Within r²SCAN+U, gamma-FeHO2(010) surface (Cmcm) is found to have a surface energy of 0.15 J/m². As measured, FeHO2 (lepidocrocite (γ), Cmcm) has a mean surface energy of 0.62 J/m² (surface enthalpy, unhydrated surface).
Within r²SCAN+rVV10, Na2O2Pb (Pbcn) is found to have a shear modulus of 16 GPa and a Young's modulus of 42 GPa.
Within r²SCAN+U+rVV10 with independent particles and r²SCAN+U+rVV10's gap, at long wavelengths, Br9Mo2Rb3 (P6_3/mmc) is found to have a long-wave birefringence by independent particles of 0.020 and a long-wave refractive index by independent particles of 1.96.
Within PBEsol+DMFT at 600 K, paramagnetic, GdFeO3-type BiMnO3 (double counting: following, kelvin: 600) is found to have a paramagnet's gap by DMFT of 0.0 eV, a paramagnet's largest lasting local moment along one axis by DMFT of 3.89 μB and a largest instantaneous local moment along one axis by DMFT of 4.01 μB. In the lab, BiMnO3 (monoclinic distorted perovskite, C2/c) shows a band gap of 0.9 eV (powder, soft X-ray emission and absorption).
O7Ti2V2 (P-1) was studied in r²SCAN+U, where its formation energy equals -2.94 eV per atom.
Within r²SCAN+rVV10, the (100) surface of Sm2PbTe (I41/amd) is found to have a surface energy of 0.73 J/m².
Within r²SCAN, at 300 K with vibrations, Ca6TiO8 (Fm-3m) is found to have a volume at 300 K with vibrations by r2SCAN of 14.11 Å³ per atom.
ordered MgSe0.2S0.8 (I4/m) was studied in r²SCAN+rVV10, where its formation energy equals -1.65 eV per atom.
Within r²SCAN+rVV10, Au3In4La (P4/mmm) is found to have a density of 10.52 g/cm³, an energy above competing phases of 1 meV/atom, a cohesive energy of 3.82 eV/atom and a states at Fermi level of 0.40 per eV per atom.
Within r²SCAN+rVV10, AsGaGe2 (I-42d) is found to have a rise of the highest Raman-active line for 1% of linear compression of 9.52 cm⁻¹.
As3CuSn2 (Cc) was studied in r²SCAN, with independent particles, where its film's extinction coefficient k at 365 nm equals 2.11 and its film's refractive index n at 365 nm equals 3.14.
Within r²SCANh, BCuSSe (Cc) is found to have a computed band gap of 2.27 eV.